First-principles data

crystal  space group  theory  result  experiment
orthorhombic Mg2CoSe3  Imm2, No. 44  r²SCAN+rVV10  formation energy -1.02 eV/atom  -
tetragonal La2MoO6  I-42m, No. 121  DFT-HSE06  calculated band gap E_g 5.01 eV  band gap 3.65 eV (powder, absorption edge from reflection spectrum)
orthorhombic Mg2NbN3  Fddd, No. 70  DFT-r2SCAN  total magnetic moment per atom 0.00 μB per atom  -
tetragonal LaCoGe  P4/nmm, No. 129  DFT-r2SCAN  atomic volume 21.1 A^3/atom  volume 20.60 Å³/atom (diffraction)
W2Fe6C  Pmmm  DFT-r2SCAN  theoretical density 10.96 g cm⁻³; energy relative to the most stable decomposition products 112 meV per atom; cohesive energy of the solid 5.65 eV/atom; density of states at the Fermi level 0.50 per eV per atom  -
Cr2GeC MAX phase  -  DFT-r2SCAN  modulus of elasticity in tension 192 GPa  Young's modulus 208 GPa (211 MAX phase)
monoclinic V3Fe3Sn4  Cm, No. 8  DFT-r2SCAN  formation energy 0.00 eV/atom  -
BiMnO3  P63cm  DFT-HSE06  calculated minimum direct band gap 1.67 eV  BiMnO3 (monoclinic distorted perovskite, C2/c): band gap 0.9 eV (powder, soft X-ray emission and absorption)
α-HgCrO4  -  DFT-HSE06  calculated band gap E_g 3.23 eV  -
monoclinic RhVO4  P2/c, No. 13  DFT-r2SCAN  total magnetic moment per atom 0.00 μB per atom  -
Mn3B  Pnma  DFT-r2SCAN  largest atomic magnetic moment 2.92 μB; magnetisation μ_0M 0.00 T; magnitude of the spin polarisation of the Fermi-level density of states 0.00 %  -
BiSnGeO5  P1  r²SCAN+rVV10  atomic volume 12.6 A^3/atom  -
tetragonal FeCoAu2  P4mm, No. 99  DFT-r2SCAN  theoretical density 14.57 g cm⁻³; energy relative to the most stable decomposition products 21 meV per atom; cohesive energy of the solid 4.15 eV/atom; density of states at the Fermi level 0.31 per eV per atom  -
monoclinic ScTi3Fe4Sn4  Pm, No. 6  DFT-r2SCAN  theoretical density 7.11 g cm⁻³; cohesive energy of the solid 4.35 eV/atom; density of states at the Fermi level 0.356 per eV per atom  -
tetragonal Cu2MoO5  I4_1/a, No. 88  r²SCAN+U  largest atomic magnetic moment 0.66 μB; magnetisation μ_0M 0.00 T; energy gain of the FM state over the most stable alternative spin configuration -9 meV per magnetic atom  -
Ti2Nb3C  P-1  DFT-r2SCAN  formation energy -0.35 eV/atom  -